First-principles data

At the PBE level, GeSi₂ (I4̄m2) (+1% uniaxial deformation along [001]) shows a lowest q = 0 optical phonon frequency ν_opt (minus sign if imaginary) of 98.74 cm⁻¹.

According to HSE06@PBE, an atomically thin sheet of SnGeSSe (uniaxial ε = +2% along the shortest lattice translation) has a computed lowest direct bandgap of 1.534 eV.

At the PBE level, GeTi₂VO₈ (Cmm2) (fixed HfTi₂VO₈ cell) shows a mean nearest-neighbour (NN) spacing of 1.932 Å and a mean bond length between the Ge site and its 6 nearest neighbours of 1.972 Å.

According to EAM (force field), hexagonal close-packed ruthenium (under 2.5 GPa) has a volume per atom of 13.5 Å³ per atom. In the lab, Ru (P63/mmc) at ambient pressure shows a volume of 13.57 Å³/atom (diffraction).

At the PBE level, MnFe₃Pd₂Co₂ (P4mm) shows a volume per atom of 12.9 Å³ per atom.

According to PBEsol, TiNbMoSi₆ (P2) ((001)-plane biaxial strain: +0.75%) has a DOS near E_F (about ±0.2 eV) of 0.337 states/eV per atom, a strain-induced change in total energy of 2.039 meV per atom and a half-trace of the in-plane stress tensor (compression negative) of 3.362 GPa.

According to PBEsol, Hf₅TiN₆ (P4/mmm) has a DOS near E_F (about ±0.4 eV) of 0.331 states/eV per atom.

According to PET-MAD-S 1.6+D3(BJ) (machine-learned potential), ordered W₀.₅Mo₀.₅O₂ (P6̄m2) has a volume per atom of 11.6 Å³ per atom.

At the PBE+U level, PbCoF₅ (P2₁/c) shows a volume per atom of 16.3 Å³ per atom.

According to GW (G0W0@LDA), TiSnS₄ (P3̄m1) has a computed energy band gap of 1.03 eV.

At the PBE level, VW₂NbS₈ (P3m1) (remark: doubtful: it includes the strain energy of another functional's geometry) shows a ΔE_f of -0.87 eV atom⁻¹.

According to PBE, HoNi₂Al₃ (P6/mmm) has a ΔE_f of -0.66 eV atom⁻¹.

At the HSE06@PBE level, ordered Al₀.₇₅In₀.₂₅N (Pm3̄m) (under 9 GPa) shows a computed lowest direct bandgap of 5.066 eV.

According to WC, MgSc₂V₂Cd (Cmmm) ((001)-plane biaxial strain: +2.4%) (remark: doubtful) has a DOS near E_F (about ±0.2 eV) of 0.600 states/eV per atom.

At the PBE level, IrCoGeSi (P21) (+0.75% uniaxial strain along [100]) (remark: doubtful) shows a DOS near E_F (about ±0.2 eV) of 0.265 states/eV per atom.

According to PBE+D3(BJ), InGaAl₂O₆ (R3) ((0001)-plane biaxial strain: -3.6%) has a directionally averaged hole effective mass (harmonic mean) of 2.041 m₀, a strain-induced change in total energy of 41.21 meV per atom and a half-trace of the in-plane stress tensor (compression negative) of -19.42 GPa.

At the HSE06 level, Lu₂GaScO₆ (P4/mmm) (under 10 GPa) shows a computed lowest direct bandgap of 4.198 eV.

According to revTPSS, Na2FeO3 (Cmc21) has a net magnetization of 0.00 μ_B/atom.

At the WC level, AgAl₃ (Pm3̄m) shows a ΔE_f of 0.02 eV atom⁻¹.

At the PBEsol level, In₃GaP₂As₂ (Cm) shows a volume per atom of 25.3 Å³ per atom.

At the PW91 level, PdPtGeSi (Pm) ((100)-plane biaxial strain: -4.5%) shows a computed energy band gap of 0.00 eV.

According to PBEsol, ordered Sc₀.₈In₀.₂N (C2/m) has a directionally averaged hole effective mass (harmonic mean) of 0.527 m₀.

According to WC, Sc2O3 (C2/m) has a volume per atom of 11.9 Å³ per atom. In experiments on Sc2O3 (Ia-3), the volume is 11.96 Å³/atom (diffraction).

According to vdW-DF-C09, Co₂Ag₂In₃Al₃ (Pm) has a volume per atom of 17.7 Å³ per atom.

According to PBE, YSc₂InN₄ (P2/m) (uniaxial ε_[001] = +1%, ε_⊥ = 0) (remark: doubtful) has an ε_∞ (isotropic average) of 10.19 and a direction-averaged n(0) of 3.192.

At the GW (G0W0@LDA) level, CsRbClI (P4mm) ((001)-plane biaxial strain: -1.2%) shows a computed lowest direct bandgap of 6.352 eV.

According to RPBE, TiV2NbO8 (Immm) (+2.25% shear strain between [100] and [001]) has a net magnetization of 0.25 μ_B/atom.

According to PBE, chalcopyrite copper gallium telluride (I4̄2d) ((001)-plane biaxial strain: +1.6%) has a strain-induced change in total energy of 2.997 meV per atom and a half-trace of the in-plane stress tensor (compression negative) of 1.030 GPa.

At the PBEsol level, InGaS₃ (C2/m) shows a volume per atom of 21.0 Å³ per atom.

At the rigid-ion Morse (force field) level, ScAlO₃ (scandium aluminate) (R3) (R3 chemical order, 50% hetero-pairs) shows an aggregate shear-wave velocity V_S of 4.950 km s⁻¹ and a θ_D from elastic constants of 763.7 K. Experiment gives ScAlO3 (perovskite, Pnma) a transverse speed of sound of 5.72 km/s (isotropic aggregate value).

According to PBE, Fe₂Co₃Ni₃ (Pmmm) (+4.5% equibiaxial strain in (001), other strain components zero) has a mean nearest-neighbour (NN) spacing of 2.553 Å, a min. Ni–1NN distance of 2.545 Å and a d_max from Ni to its first coordination shell of 2.609 Å.

At the PBE level, TiTa3Co8 (P-4m2) (remark: doubtful: it includes the strain energy of another functional's geometry) shows a ΔE_f of -0.18 eV atom⁻¹.